DFT results

Compound	Symmetry	Case	measured	Theory	Remark	Result
2H-VS2	P63/mmc	-	-	PBEsol+DMFT	-	largest long-lived d-shell local moment in the paramagnetic state 0.470 Bohr magnetons; maximum equal-time d-shell moment 1.802 Bohr magnetons; quasiparticle mass renormalisation 1.531
SnYCsCl6	No. 149	-	-	PET-OMAD-S (machine-learned potential)	-	average volume per atom 36 Å³/atom
Hg2Zn4S5Se	R3m	-1% biaxial strain in the (0001) plane	-	DFT-r2SCAN	-	lowest zone-centre optic mode frequency (negative when imaginary) 20.48 cm-1
stannite CdCu2GeSe4	No. 121	-	band gap 1.2 eV (α, stannite type)	evGW0@r²SCAN	-	theoretical band gap Eg 0.4 eV
ordered CdS0.25Te0.75	No. 156	-	-	DFT (LDA)	doubtful: the gap is so narrow that the bands may be crossed or inverted	theoretical band gap Eg 0.1 eV
BaZrF6	Cmme	-	a = 7.681, b = 11.357, c = 5.511 Å (293 K, diffraction, on the paper's own axes)	DFT-HSE06	-	lattice parameter along the a axis 7.670 angstrom; b 11.38 angstrom; lattice parameter c 5.552 angstrom; density 4.694 g/cm3; average nearest-neighbor distance 2.155 angstrom
AgCsSiC	No. 40	-	-	DFT-r2SCAN	-	static εr 8
PtRhLa	No. 74	-	-	MACE-MPA-0 (machine-learned potential)	-	average volume per atom 20 Å³/atom
ordered Mo0.4W0.6N	No. 187	-	-	MS-PBEl	doubtful: it includes the strain energy of another functional's geometry	formation energy per atom 0.0 eV/atom
perovskite YLaO3	-	-1.2% biaxial strain parallel to (001)	-	DFT-HSE06	-	theoretical band gap Eg 6.3 eV
ScSeF	No. 12	+2.25% biaxial strain parallel to (001), zero out-of-plane strain	-	HSE06+D3	-	theoretical direct band gap 2.776 eV; E(ε) − E(0) 9.326 meV per atom; average of the two in-plane principal stresses (tension taken as positive) 3.736 GPa
ZrWSi2	No. 44	-	-	r²SCAN+D3(BJ)-ATM+SOC	-	formation energy per atom -0.2 eV/atom
Pb2ZnPdLa	No. 119	-	-	DFT-HSE06	-	density of electronic states g(E) within roughly 0.2 eV on either side of the Fermi level 0.223 states/eV per atom
Rb2LiAgThO4	Cm	-	-	MACE-MPA-0 (machine-learned potential)	-	lowest zone-centre optic mode frequency (negative when imaginary) 50.34 cm-1
Rh3V	No. 221	-	volume 13.66 Å³/atom (diffraction)	PET-MAD-S 1.6 (machine-learned potential)	-	average volume per atom 13 Å³/atom
Ag2Pd3Mg	No. 164	-	-	PET-OMat-S (machine-learned potential)	without LO-TO splitting	top zone-centre optical mode 238 cm-1
CuNiSr2Sb2	No. 187	-	-	SevenNet-l3i5 (machine-learned potential)	-	stiffness matrix element C44 21.95 GPa; Poisson's ratio from the Hill-averaged bulk and shear moduli 0.312; polycrystalline longitudinal elastic wave velocity vl 3.800 km/s; shear sound speed (polycrystalline) 1.988 km/s; Debye temperature from elastic constants 223.9 K
Co3VS4	No. 215	-	-	MACE-MPA-0 (machine-learned potential)	without LO-TO splitting	top zone-centre optical mode 373 cm-1
Ir2Ru4MoW	No. 38	-	-	DFT-PBEsol	-	average volume per atom 14 Å³/atom
InSn3N	No. 221	-	-	r²SCAN+rVV10	-	formation energy per atom 0.5 eV/atom
AgAuCs4As2	No. 12	-	-	r²SCAN+D3(BJ)-ATM	doubtful	static εr 12
Al3Cu2Ta3	No. 156	-	-	TM	-	theoretical band gap Eg 0.0 eV
CoTa2	No. 140	+1% biaxial strain parallel to (110)	-	DFT-PBEsol	-	E(ε) − E(0) 3.023 meV per atom; average of the two in-plane principal stresses (tension taken as positive) 3.054 GPa
ordered Sn0.2Si0.3Ge0.5	No. 160	-	-	DFT-PBEsol	-	GH 38.92 GPa; E_Hill 97.24 GPa; stiffness matrix element C11 116.5 GPa; stiffness matrix element C12 40.88 GPa; stiffness matrix element C13 32.59 GPa; stiffness matrix element C33 137.2 GPa